First-principles data

crystal & symmetry & system & experiment & theory & remark & volume per atom [Å3/atom] \\
\hline
Pb & I4/mmm & - & Pb (Fm-3m): volume = 30.32 Å³/atom (diffraction) & DFT-LDA & - & 29.0 \\
Sc$_3$IrCu$_2$Al$_3$ & P$\bar{6}$2m & - & - & AM05 & - & 16.7 \\
CaMn$_2$As$_2$ & P$\bar{3}$m1 & - & - & GGA-PBEsol & not the ground state & 18.1 \\
SnS & P21/m & - & SnS (Pnma): volume = 24.31 Å³/atom (diffraction) & r²SCAN & - & 25.2 \\
Be$_2$SbN$_3$ & Cmc2$_1$ & - & - & GGA-PBEsol & - & 9.6 \\
RbHg$_2$AlTe$_4$ & I222 & - & - & r²SCAN & - & 38.1 \\
SrLaAgZn & Pm & Pm configuration, 50% heteroatomic pairs & - & GGA-PBEsol & - & 27.7 \\
HfZr$_2$PtS$_8$ & P2/m & - & - & r²SCAN+D3(BJ) & - & 21.4 \\
Ni2Ag2In5Bi & P3m1 & +3% biaxial strain in the (0001) plane & - & r²SCAN+rVV10 & - & 21.2 \\
Na2CaHfTe4 & P2/m & +1% biaxial strain in the (010) plane & - & r²SCAN+D3(BJ)-ATM & - & 30.4 \\
ZnTiPt$_6$ & P4/mmm & - & - & GGA-PBEsol & - & 14.7 \\
NaAgZnSnS$_4$ & I$\bar{4}$ & +1% isotropic strain within the (100) plane & - & PET-OMAD-S (machine-learned potential) & - & 23.4 \\
Pt$_5$AgSe & P4/mmm & - & - & HSE & - & 16.3 \\
C$_9$H$_7$P$_3$ & P$\bar{1}$ & +2% isotropic strain within the (001) plane & - & rVV10 & - & 13.2 \\
Ca2LaInS4 & P2/m & +2.4% biaxial strain in the (001) plane & - & SCAN+rVV10 & - & 25.8 \\
TiGaBr$_6$ & R$\bar{3}$ & - & - & HSE & - & 27.5 \\
LaNi & Cmcm & - & - & HSE & - & 22.9 \\
CsRb2RhO4 & I-4m2 & -2% uniaxial strain along [001] & - & CHGNet 0.3.0 (machine-learned potential) & - & 22.7 \\
Ta4VWMn2 & P4/mmm & +2% biaxial strain in the (001) plane & - & GAM & - & 15.8 \\
Sr4As2ClBr & P1 & - & - & HSE & - & 32.5 \\
TaMoIr$_2$Co$_4$ & Cmmm & -0.75% uniaxial strain parallel to [001] & - & GGA-PBEsol & - & 12.4 \\
SiH$_2$Br$_2$ & C2/c & under 4 GPa & - & r²SCAN+D3(BJ) & - & 17.2 \\
Nb$_5$Mn & P4/mmm & -1% uniaxial strain parallel to [100] & - & r²SCAN & - & 16.7 \\
Hf4MgN2O & P-6m2 & - & - & r²SCAN & - & 14.4 \\
Ag$_4$Zn$_2$Sn$_2$SOTe$_6$ & Cm & - & - & GGA-PBEsol & - & 27.3 \\
W$_2$S$_2$SeTe & P3m1 & -3% isotropic strain within the (0001) plane & - & r²SCAN+D3(BJ) & - & 19.2 \\
CrMo$_2$C$_2$ & R$\bar{3}$m & - & - & r²SCAN+rVV10 & - & 11.0 \\
MgVO$_3$ & Cmcm & -3% isotropic strain within the (010) plane & unstrained MgVO3 (Cmmm): volume = 13.88 Å³/atom (diffraction) & MACE-MPA-0 (machine-learned potential) & - & 14.1 \\
IrCo$_8$ & I4/mmm & - & - & HSE & doubtful: the cell isn't fully relaxed & 12.2 \\
GaAl$_3$P$_2$Sb$_2$ & Cm & +2% isotropic strain within the (001) plane & - & GGA-PBEsol & - & 25.0 \\
KRb5Au2Br4 & C2/m & - & - & PET-MAD-S 1.6 (machine-learned potential) & - & 40.9 \\
Hf3Si3N8 & R3 & - & - & PET-OMat-S (machine-learned potential) & - & 11.8 \\